Ti2TaVGe4Si4 [C222, no. 21] by PBEsol → volume 14 Å³ per atom
PbGe3SSeTe2 [Pmm2, no. 25] by SevenNet-l3i5 (machine-learned potential) → volume 28 Å³ per atom
AuCu2 [P-3m1, no. 164] by EAM (force field) → volume 13 Å³ per atom
wurtzite InSb [P63mc] by SevenNet-l3i5 (machine-learned potential) → volume 37 Å³ per atom; vs experiment: InSb (F-43m): volume 34.12 Å³/atom (diffraction)
Sc2PBr3 [P4/mmm, no. 123] by LDA → volume 24 Å³ per atom
ordered K0.5Na0.5Au [P4/mmm, no. 123] by PBE → volume 27 Å³ per atom
Sc4AlN5 [C2/m] by LDA → volume 10 Å³ per atom
CoPdNi4Si12 [Cmmm, no. 65] by r2SCAN → volume 13 Å³ per atom
ordered Hf0.5Zr0.5In [P2_1/m, no. 11] by PBEsol → volume 22 Å³ per atom
Ga4AsN3 [P-43m] by PBE → volume 14 Å³ per atom
K3AuSi4 [Pmmn, no. 59] by PBEsol → volume 28 Å³ per atom
InMo [Pm-3m] by PBE → volume 18 Å³ per atom